DFT results

Experimentally, EuTe (Fm-3m) has a highest zone-centre phonon of 110 cm⁻¹ (at 5 K, by far-infrared transmission, on a film). Calculations on rock-salt EuTe (Fm-3m) with optB86b-vdW (remark: without LO-TO splitting) yield a highest optical phonon frequency at Γ of 120 cm^-1.

In the lab, CuWO4 (P-1) shows a bulk modulus of 139 GPa. With rVV10, Reuss's bound, as under hydrostatic pressure, we obtain for triclinic CuWO4 a bulk modulus K of 83 GPa.